DFT (r2SCAN) gives Y5NiS4 (C2/m) a volume of 21.5 Å³/atom. DFT (r2SCAN) gives YMo6Se8 (R-3) a volume of 20.6 Å³/atom. r²SCAN+rVV10 predicts that YbAuSi (Imm2) has a volume of 19.2 Å³/atom. When it is measured, the volume is 19.49 Å³/atom (diffraction). hybrid DFT (HSE06) gives Rb2ZnGeTe4 (C2/c) a volume of 38.5 Å³/atom. DFT (r2SCAN) predicts that Cs2ZrO3 (Cmcm) has a volume of 21.8 Å³/atom. r²SCAN+U gives CdZn7Ni8O16 (R-3m) a volume of 9.7 Å³/atom. DFT (r2SCAN) predicts that Zr3N (R-3c) has a volume of 18.2 Å³/atom. r²SCAN+rVV10 gives Li2MgCl4 (Imma) a volume of 19.8 Å³/atom.